## Tl<sub>2</sub>ClI in Amm2, #38
HSE06@PBE results
calculated direct band gap: 2.085 eV

## rock-salt LiBr in Fm-3m, at 20 GPa
GW (G₀W₀@PBE) results
calculated direct band gap: 8.282 eV
measured: LiBr (Fm-3m) at ambient pressure: optical gap 7.2 eV (lowest absorption peak)